{"compound": "cubic perovskite BaZrO3", "system": "P4mm starting geometry", "method": "PBEsol", "GH [GPa]": 98.99, "E_Hill [GPa]": 247.0, "single-crystal elastic constant C11 [GPa]": 322.5, "single-crystal elastic constant C12 [GPa]": 83.17, "single-crystal elastic constant C44 [GPa]": 87.17, "expt.": "shear modulus = 103 GPa (cubic perovskite), Young's modulus = 240.5 GPa (polycrystal, 96% dense, 298 K)"}